Computed values

[HSE06 hybrid DFT] ZnSc2SnN4 (space group I-4), on the lattice of ZnAl2SnN4: calculated smallest direct gap = 4.306 eV
[GAM] wakefieldite (yttrium orthovanadate): volume = 13.7 Å³ per atom [experiment: volume = 13.28 Å³/atom (diffraction)]